Computed values

At the DFT-PBEsol level, SmLuSi (space group I4/mmm, tetragonal) shows an average volume per atom of 25.1 Å³ per atom. According to HSE06+D3, bcc SF6 (space group Im-3m) (at 8 GPa) (remark: doubtful: the pseudopotential, basis or grid may have caused an error) has an average volume per atom of 10.8 Å³ per atom. Measurements on SF6 (C2/m) at ambient pressure find a volume of 12.64 Å³/atom (diffraction). At the DFT (r2SCAN) level, PdNi$_2$InSb (space group P3m1, trigonal) shows an average volume per atom of 16.4 Å³ per atom. At the DFT-PBEsol level, anti-ThCr2Si2-type Gd$_2$BiO$_2$ shows an average volume per atom of 20.2 Å³ per atom. At the DFT-PBEsol level, CdTiWO$_6$ (space group P$\bar{3}$1c, trigonal) shows an average volume per atom of 12.0 Å³ per atom. According to DFT (LDA), RbKMgSnTe4 (space group I222) has an average volume per atom of 32.5 Å³ per atom. At the hybrid DFT (HSE06) level, SnAg$_2$SbBi$_2$ (space group Cm, monoclinic) shows an average volume per atom of 27.7 Å³ per atom. At the DFT-PBEsol level, In$_2$PbZnCl$_6$ (space group R$\bar{3}$, rhombohedral) shows an average volume per atom of 27.3 Å³ per atom. At the r²SCAN+D3(BJ) level, NbSeBr$_2$ (space group C2, monoclinic) shows an average volume per atom of 27.4 Å³ per atom. At the DFT (r2SCAN) level, BaYO6I (space group P312) shows an average volume per atom of 16.8 Å³ per atom. According to r²SCAN+D3(BJ), HfS$_2$Br$_2$ (space group C2/m, monoclinic) has an average volume per atom of 25.8 Å³ per atom. According to r²SCAN+D3(BJ), C$_{14}$H$_{24}$Pb$_2$ (space group C2/m, monoclinic) has an average volume per atom of 10.8 Å³ per atom. At the DFT-PBEsol level, orthorhombic CaScAgTe3 (space group #63) shows an average volume per atom of 26.5 Å³ per atom. At the DFT (r2SCAN) level, ScSbLa$_2$O$_6$ (space group R3, rhombohedral) shows an average volume per atom of 14.4 Å³ per atom. According to BLYP, Pt$_6$SiSb (space group P4/mmm, tetragonal) has an average volume per atom of 17.2 Å³ per atom. According to r²SCAN+D3(BJ), InNbF8 (space group Amm2) has an average volume per atom of 12.2 Å³ per atom. At the SevenNet-0 (machine-learned potential) level, Ti3Nb3Ge2Si (space group P-62m) shows an average volume per atom of 16.6 Å³ per atom. According to DFT-PBEsol, V$_6$MnCo (space group Cmmm, orthorhombic) (+1.5% (010) biaxial strain) has an average volume per atom of 12.2 Å³ per atom. At the DFT (r2SCAN) level, In$_2$AlPAs$_2$ (space group Pm, monoclinic) (-1% strain applied along the [001] axis) shows an average volume per atom of 25.5 Å³ per atom. According to DFT-PBEsol, ordered In$_{0.5}$Sc$_{0.5}$N (space group P$\bar{3}$m1, trigonal) has an average volume per atom of 13.9 Å³ per atom. At the DFT (r2SCAN) level, Ir2RhCu21 (space group P2/m) shows an average volume per atom of 11.9 Å³ per atom. At the r²SCAN+D3(BJ) level, C$_{10}$H$_{10}$Fe (space group P2$_1$/c, monoclinic) (at 1 gigapascals) shows an average volume per atom of 8.2 Å³ per atom. According to PET-OMat-S (machine-learned potential), ordered Mg$_{0.6}$Hg$_{0.4}$S$_{0.8}$Se$_{0.2}$ (space group I$\bar{4}$m2, tetragonal) has an average volume per atom of 25.3 Å³ per atom. According to DFT (r2SCAN), CuAgS3 (space group C2) has an average volume per atom of 19.2 Å³ per atom. At the hybrid DFT (HSE06) level, TiNi$_2$In (space group P4/mmm, tetragonal) shows an average volume per atom of 14.3 Å³ per atom. At the BEEF-vdW level, NpRh$_2$Ge$_2$ (space group I4/mmm, tetragonal) (remark: doubtful: the cell isn't fully relaxed) shows an average volume per atom of 18.3 Å³ per atom. At the vdW-DF-C09 level, ordered HgS$_{0.6}$Se$_{0.4}$ (space group Cm, monoclinic) (+0.8% strain applied along the [010] axis) shows an average volume per atom of 27.6 Å³ per atom. At the r²SCAN+D3(BJ) level, ZrTe$_5$ (space group Cmcm, orthorhombic) (-1% (001) biaxial strain) shows an average volume per atom of 33.2 Å³ per atom. According to DFT-PBEsol, Mn$_2$CoGe (space group P4/mmm, tetragonal) (-3% (001) biaxial strain) has an average volume per atom of 11.2 Å³ per atom. According to hybrid DFT (HSE06), hexagonal WN (space group P$\bar{6}$m2, hexagonal) (+1.5% strain applied along the [0001] axis) has an average volume per atom of 10.1 Å³ per atom. In the lab, unstrained WN (P-6m2) shows a volume of 10.23 Å³/atom (diffraction). According to SevenNet-l3i5 (machine-learned potential), MoNb3CrN5 (space group Imm2) has an average volume per atom of 10.5 Å³ per atom. At the DFT-PBEsol level, Au$_2$GaPb$_2$ (space group Cmc2$_1$, orthorhombic) (-2.25% strain applied along the [100] axis) shows an average volume per atom of 24.9 Å³ per atom.